Calculated properties

Task: estimate the r2SCAN+rVV10 result for Fr5 N3 Pt3 (P-62m).
Answer: volume 30.6 Å³/atom

Task: estimate the DFT (r2SCAN) result for Au2 Ba6 O1 Pt1 (P21/c).
Answer: volume 35.2 Å³/atom

Task: estimate the r2SCAN+rVV10 result for C18H13AuFP (P-1).
Answer: volume 10.5 Å³/atom

Q: What does DFT (r2SCAN) give for Ni2PtGe (P4/mmm)?
A: The volume is 12.5 Å³/atom.

Q: What does DFT (r2SCAN) give for Ca1 Pt2 Zn1 (R-3m)?
A: The volume is 17.9 Å³/atom.

Q: What does r2SCAN+rVV10 give for Br2 Cl1 I1 Rb4 (Imma)?
A: The volume is 41.1 Å³/atom.

Q: What does DFT (r2SCAN) give for Hg1 Mg1 O7 P2 (P-1)?
A: The volume is 11.5 Å³/atom.

Q: What does DFT (r2SCAN) give for Ir4Zn (I4/m)?
A: The volume is 14.0 Å³/atom.

Q: What does DFT (r2SCAN) give for Pd2AgSb2 (C2/m)?
A: The volume is 20.4 Å³/atom.

Task: estimate the r2SCAN+rVV10 result for Ho1 Rb1 Se2 (R-3m).
Answer: volume 29.7 Å³/atom
In experiments on Ho1 Rb1 Se2 (R-3m), the volume is 29.92 Å³/atom (273 K, diffraction).

Q: What does DFT (r2SCAN) give for Ag1 Pd2 Si4 (R-3m)?
A: The volume is 16.6 Å³/atom.

Q: What does DFT (r2SCAN) give for Rh2 Ta5 V1 (P-4m2)?
A: The volume is 16.4 Å³/atom.